We ran DFT-r2SCAN on SrKAs [F-43m] and found that its cell volume per atom is 36.2 Å^3/atom. When Hf₂CAl [R3m] is calculated with DFT (LDA), the cell volume per atom is 16.0 Å^3/atom. When SrBa₅S₂Se₄ [C2/m] is calculated with DFT-r2SCAN, the cell volume per atom is 34.6 Å^3/atom. We ran SevenNet-l3i5 (machine-learned potential) on Ni₂Sc₂Si [Immm] (-2.25% biaxial strain parallel to (001)) and found that its cell volume per atom is 15.2 Å^3/atom. We ran DFT-r2SCAN on Al₂In₂P₃Sb [R3m] (+2% biaxial strain parallel to (11-20)) and found that its cell volume per atom is 25.9 Å^3/atom. We ran GFN1-xTB (tight binding) on SnSi₃ [P3m1] and found that its cell volume per atom is 24.1 Å^3/atom. When Ga₂ZnMgSr [I-4m2] (+0.75% biaxial strain parallel to (110)) is calculated with DFT-r2SCAN, the cell volume per atom is 22.1 Å^3/atom. We ran rVV10 on Cu₃Nb [Pm-3m] and found that its cell volume per atom is 14.2 Å^3/atom. When In3N2P [P3m1] is calculated with HISS, the cell volume per atom is 18.0 Å^3/atom. When ZnBeSe₂ [Pmc2₁] is calculated with PBEsol+D3, the cell volume per atom is 19.0 Å^3/atom. We ran PBEsol+D3(BJ) on MgZnSe2 [P-4m2] (at 4 GPa) and found that its cell volume per atom is 22.1 Å^3/atom. We ran DFT-r2SCAN on alpha-SnWO₄ (+1% biaxial strain parallel to (001)) and found that its cell volume per atom is 13.9 Å^3/atom. As measured, unstrained SnWO4 (Pnna) has a volume of 13.65 Å³/atom (diffraction). When FeV₃O₆ [R3] is calculated with DFT-HSE06, the cell volume per atom is 10.2 Å^3/atom. We ran DFT-r2SCAN on Bi₄Zr₄ZnMg₃ [I4mm] and found that its cell volume per atom is 24.1 Å^3/atom. When MgSi2 [R-3m] is calculated with DFT-PBEsol, the cell volume per atom is 19.0 Å^3/atom. We ran HISS on Sn₂Hf₂O [P-3m1] and found that its cell volume per atom is 19.8 Å^3/atom. We ran PET-OMat-S (machine-learned potential) on Cd₅SeTe₄ [Imm2] and found that its cell volume per atom is 35.0 Å^3/atom. We ran DFT-r2SCAN on Sn₂GeSi [P-4m2] (-1% biaxial strain parallel to (001)) and found that its cell volume per atom is 27.6 Å^3/atom. When SnAg₂Se₃ [Imm2] is calculated with MS-B86bl, the cell volume per atom is 28.2 Å^3/atom. When AlB3P2As2 [Cmm2] is calculated with PET-OMat-S (machine-learned potential), the cell volume per atom is 15.1 Å^3/atom. We ran PET-OMat-S (machine-learned potential) on InGa4As5 [Imm2] and found that its cell volume per atom is 24.9 Å^3/atom. When AuAgBr₃Cl [Cc] is calculated with r2SCAN+D3(BJ), the cell volume per atom is 27.0 Å^3/atom. When Zn₂CuZr₃ [P4/mmm] is calculated with DFT-PBEsol, the cell volume per atom is 17.5 Å^3/atom. When ZnNiPtZr [Imm2] is calculated with DFT-r2SCAN, the cell volume per atom is 15.3 Å^3/atom.